Calculated properties

crystal; space group; method; remark; V/N [Å³/atom]; experiment
fluorite-type lanthanum dihydride; Fm-3m; vdW-DF3-opt2; -; 14.8; volume 15.17 Å³/atom (diffraction)
cobalt thiophosphate; C2/m; rVV10; -; 18.1; -
tetragonal caesium superoxide; I4/mmm; HSE06+D3; -; 23.5; volume 24.55 Å³/atom (diffraction)
bixbyite scandium sesquioxide; -; revPBE+D3; -; 11.9; volume 11.96 Å³/atom (diffraction)
yttrium tetraboride; P4/mbm; DFT-PBE; -; 10.1; volume 10.16 Å³/atom (diffraction)
CdI2-type manganous iodide; -; rev-vdW-DF2; -; 32.8; -
VCuRb2S4; Fddd; BEEF-vdW; -; 28.5; volume 26.55 Å³/atom (293 K, diffraction)
α-AuTi; -; BEEF-vdW; -; 17.4; AuTi (Pm-3m): volume 17.23 Å³/atom (diffraction)
La3Te4; I-43d; r2SCAN+D4; -; 32.3; volume 31.79 Å³/atom (diffraction)
PbLi2GeS4; I-42m; revPBE; -; 22.1; -
Li2In2GeSe6; Cc; vdW-DF3-opt2; -; 25.7; volume 25.68 Å³/atom (296 K, diffraction)
V2GeC; P6_3/mmc; hybrid DFT (HSE06); -; 11.5; -
PrAlO3; R-3c; SCAN; -; 10.7; volume 10.78 Å³/atom (diffraction)
rutile SnO2; P42/mnm; hybrid DFT (HSE06); -; 12.0; volume 11.97 Å³/atom (diffraction)
spinel cadmium iron oxide; Fd-3m; revPBE; -; 12.4; -
SnGa2GeS6; Fdd2; r2SCAN+D4; -; 23.7; volume 23.79 Å³/atom (298 K, diffraction)
UO2; Fm-3m; AM05; -; 12.8; volume 13.63 Å³/atom (diffraction)
InZr2C MAX phase; -; DFT (r2SCAN); -; 18.4; -
AlTi2C MAX phase; -; vdW-DF2; -; 14.5; -
C15 Co2Hf; -; BLYP; -; 14.1; volume 13.68 Å³/atom (diffraction)
copper(I) tetrathiophosphate; Pmn2_1; rev-vdW-DF2; -; 17.4; volume 17.52 Å³/atom (diffraction)
InNd4SbS9; P4_32_12; DFT (r2SCAN); -; 24.4; volume 23.53 Å³/atom (293 K, diffraction)
MgAgAs-type hafnium nickel stannide; -; BLYP; -; 19.9; volume 18.77 Å³/atom (diffraction)
schafarzikite (FeSb2O4); -; revPBE+D3; D3 may have made this false; 15.8; volume 15.58 Å³/atom (diffraction)